Simulation summary

When La₃SbO₇ (Cmcm) is calculated with r2SCAN, the shear modulus is 69 GPa and the E-modulus is 175 GPa.

We ran HSE06 with spin-orbit coupling where it matters, at 300 K on FeSi-type OsSi (P213) and found that its conduction-band DOS effective mass from HSE06 is 3.79 mₑ.

When wurtzite-stannite Cu2CdGeS4 (Pmn21) is calculated with perturbation theory (r2SCAN), the clamped-ion permittivity ε∞ used for AMSET transport calculations is 7.8.

We ran r2SCAN0 on Y3InO6 (R-3) and found that its formation energy is -3.40 eV atom⁻¹.

We ran r2SCAN on ZnNaSb (P4/nmm) and found that its volume per atom is 24.2 A^3/atom. When it is measured, the volume is 24.61 Å³/atom (diffraction).

We ran HSE06 on trigonal LaSc₃B₄O₁₂ and found that its largest principal value of the lattice thermal conductivity tensor at 300 K (HSE06, phonon BTE) is 3.49 W/mK.

We ran r2SCAN+rVV10 on Si₂Se (P2₁2₁2) and found that its shear modulus is 31 GPa and its E-modulus is 72 GPa.

We ran G₀W₀@r2SCAN on Heusler Co2TiSn (Fm-3m) (start: r²SCAN) and found that its G0W0 quasiparticle weight at the Fermi level (r2SCAN starting point) is 0.64, its G0W0/r2SCAN relative band narrowing at EF is 14 % and its occupied bandwidth from G₀W₀ on top of r²SCAN is 7.10 eV.

When Ga2Te3 (Cc) is calculated with DD-RSH-CAM with spin-orbit coupling, the calculated band gap is 1.34 eV. In the lab, Ga2Te3 (F-43m) shows a band gap of 1.3 eV.

We ran isotropic Eliashberg theory in PBEsol on Nb₄SiC₃ MAX phase and found that its superconducting Tc within the isotropic approximation to Eliashberg theory is 7.0 K.

When Pd₃Te₈ (R-3) is calculated with r2SCAN+rVV10, the shear modulus is 32 GPa and the E-modulus is 83 GPa.

We ran revTPSS on La6ZnSi2 (Immm) and found that its formation energy is -0.42 eV atom⁻¹.